Simulation summary

According to r²SCAN, GaDy3S6 (Cmc21, orthorhombic) has a volume of 22.7 Å³ per atom.

According to rev-vdW-DF2, Pb2O (P42/mnm) has a volume of 23.2 Å³ per atom. As measured, Pb2O (Pn-3m) has a volume of 25.95 Å³/atom (diffraction).

At the r²SCAN level, NaIr2Si2 (I4/mmm) shows a volume of 16.3 Å³ per atom.

At the r²SCAN level, Ti3GeN2 (R3m, rhombohedral) shows a volume of 11.6 Å³ per atom.

According to GGA-PBEsol, Ir6Th2B3 (Pmm2, orthorhombic) has a volume of 14.5 Å³ per atom.

At the r²SCAN+rVV10 level, TlNaTe2 (P-6m2, hexagonal) shows a volume of 35.0 Å³ per atom.

According to HSE06+D3, CuInP2Se6 (R3) has a volume of 22.6 Å³ per atom.

At the vdW-DF3-opt2 level, Al2ThC2 (P63/mmc, hexagonal) shows a volume of 13.8 Å³ per atom.

According to r²SCAN, Pt2CaO4 (P42/mmc, tetragonal) has a volume of 13.2 Å³ per atom.

According to r²SCAN, S2I2 (C2, monoclinic) has a volume of 41.8 Å³ per atom.

At the GGA-PBE level, Rh3ZrC (Pm-3m, cubic) shows a volume of 14.0 Å³ per atom.

According to GGA-PBEsol, TlCu2Sr2 (R-3m, rhombohedral) has a volume of 27.6 Å³ per atom.

At the HSE level, Hg2Si2O5 (C2, monoclinic) shows a volume of 18.6 Å³ per atom.

At the r²SCAN level, In2Pd3Nb (P4/mmm, tetragonal) shows a volume of 17.0 Å³ per atom.

According to vdW-DF3-opt2, ThTe2I2 (C2/m) has a volume of 39.0 Å³ per atom. In experiments on it, the volume is 39.44 Å³/atom (diffraction).

At the GGA-PBE level, NaHSe (R3m) shows a volume of 20.1 Å³ per atom.